Calculated properties

CaCu5-type NdPt₅ by PET-OMat-S (machine-learned potential) -> mean atomic volume 18.7 Å3/atom; vs measured: volume 18.12 Å³/atom (diffraction)
In₂GaN₂As in No. 44 by PBEsol -> mean atomic volume 17.5 Å3/atom
tetragonal BiOI in P4/nmm by vdW-DF2 -> mean atomic volume 28.3 Å3/atom; vs measured: volume 24.16 Å³/atom (diffraction)
Si₃GeSn₂ in No. 44, ε_[010] = +3%, uniaxial by PBE -> mean atomic volume 26.2 Å3/atom